{"formula": "hexagonal intermetallic Ni3Sn", "sg": "P63/mmc, hexagonal", "experiment": "band gap 0 eV (metallic, no gap)", "xc": "HSE06", "calculated energy band gap [eV]": 0.00}
{"formula": "WSn2S6", "sg": "C2/m", "xc": "r2SCAN+rVV10", "calculated energy band gap [eV]": 0.00}
{"formula": "LiNbO3-type zinc tin trioxide", "experiment": "band gap 3.4 eV", "xc": "PBE0", "calculated energy band gap [eV]": 3.85}
{"formula": "tetragonal Ag2BeGeO4", "sg": "I-4, tetragonal", "xc": "r2SCAN0", "calculated energy band gap [eV]": 3.26}
{"formula": "hexagonal sodium niobium selenide (NaNbSe2)", "sg": "P-6m2, hexagonal", "case": "on the lattice of NaNbS2", "xc": "HSE06", "calculated energy band gap [eV]": 0.98}
{"formula": "CsPbBr3", "sg": "P4/mbm", "case": "-3% uniaxial strain along [001]", "xc": "B3LYP", "calculated energy band gap [eV]": 3.17}
{"formula": "AuSe", "sg": "C2/c", "experiment": "AuSe (β, C2/m): band gap 0.7 eV (bulk)", "xc": "r2SCAN", "calculated energy band gap [eV]": 0.00}
{"formula": "hexagonal intermetallic NpAlGa", "sg": "P6/mmm, hexagonal", "case": "+3.6% biaxial strain in the (0001) plane", "xc": "TM", "calculated energy band gap [eV]": 0.00}
{"formula": "tetragonal iron indium antimonide (Fe6InSb)", "sg": "P4/mmm, tetragonal", "xc": "LDA", "calculated energy band gap [eV]": 0.00}
{"formula": "GaAl3BP5", "sg": "R3m", "xc": "evGW0@r2SCAN", "calculated energy band gap [eV]": 2.07}
{"formula": "Cr3Au5", "sg": "Cmmm", "case": "at 2 GPa", "xc": "HISS", "remark": "not the ground state", "calculated energy band gap [eV]": 0.00}
{"formula": "tetragonal intermetallic Pt5Ag", "sg": "P4/mmm, tetragonal", "case": "-0.8% biaxial strain in the (100) plane", "xc": "PBEsol", "calculated energy band gap [eV]": 0.00}
{"formula": "BaSr4Ca", "sg": "Amm2", "xc": "BEEF-vdW", "calculated energy band gap [eV]": 0.00}
{"formula": "Nb2NiPt", "sg": "P2/m", "case": "+1.5% biaxial strain in the (001) plane, other dimensions held", "xc": "PBEsol", "calculated energy band gap [eV]": 0.00}
{"formula": "C22H14N2", "sg": "P21/c", "case": "at 1.5 GPa", "xc": "LDA", "calculated energy band gap [eV]": 1.96}
{"formula": "triclinic C10H8Br2Cl2N2Pt", "sg": "P-1, triclinic", "case": "at 1 GPa", "xc": "revTPSS", "calculated energy band gap [eV]": 2.01}
{"formula": "InVO4", "sg": "I41/a", "xc": "SCAN", "calculated energy band gap [eV]": 1.97}
{"formula": "trigonal gallium aluminum antimonide (GaAl2Sb3)", "sg": "P3m1, trigonal", "case": "P3m1 order with 33% unlike pairs", "xc": "HSE06", "calculated energy band gap [eV]": 0.99}
{"formula": "Ti6O", "sg": "P-31c", "xc": "TM", "calculated energy band gap [eV]": 0.00}
{"formula": "C12H14N4O2", "sg": "P21/c", "case": "at 4.5 GPa", "xc": "HSE06+D3", "calculated energy band gap [eV]": 4.06}
{"formula": "C19H15NO6S4", "sg": "P-1", "xc": "rVV10", "calculated energy band gap [eV]": 0.79}
{"formula": "monoclinic intermetallic W2Pt4Ni3", "sg": "C2/m, monoclinic", "case": "-2.4% uniaxial strain along [100]", "xc": "HSE06", "calculated energy band gap [eV]": 0.00}
{"formula": "monoclinic ordered Ta0.5Nb0.5As0.5P0.5", "sg": "Cm, monoclinic", "xc": "HSE06", "calculated energy band gap [eV]": 0.00}
{"formula": "trigonal AlSrGeH", "sg": "P3m1, trigonal", "case": "+2% biaxial strain in the (10-10) plane", "xc": "HSE06@PBE", "calculated energy band gap [eV]": 1.05}